Calculated properties

[HSE06@PBE] WSSe, atomically thin sheet: calculated direct gap E_g,dir = 2.218 eV
[HSE06+D3(BJ)] ordered Cd0.5Zn0.5O (R3m): calculated direct gap E_g,dir = 1.378 eV
[r2SCAN] zinc-blende CdSe (F-43m): calculated direct gap E_g,dir = 1.024 eV [observed: band gap = 1.71 eV (zincblende)]
[HSE06@PBE] ordered OsGe0.25Si0.75 (R3), +3% biaxial strain in the (11-20) plane (remark: doubtful: the step to a band edge, which was taken from another method's bands, may not hold here): calculated direct gap E_g,dir = 0.725 eV
[GW (G0W0@PBEsol)] wurtzite AlSb (P63mc), -1.5% biaxial strain in the (0001) plane: calculated direct gap E_g,dir = 1.848 eV [observed: unstrained AlSb (sphalerite, F-43m): smallest direct gap = 2.38 eV]
[PBE] rock-salt CaO (Fm-3m), +1% biaxial strain in the (001) plane: calculated direct gap E_g,dir = 4.014 eV [observed: unstrained CaO (NaCl structure, Fm-3m): smallest direct gap = 6.88 eV (2 K, at X)]
[HSE06@PBE] Ta2O5 (Pmm2), at 10 GPa: calculated direct gap E_g,dir = 4.511 eV [observed: Ta2O5 (Amm2) at ambient pressure: band gap = 4.0 eV (powder, diffuse reflectance)]
[HSE06@PBE] KPb2O6I (Fm-3m): calculated direct gap E_g,dir = 3.736 eV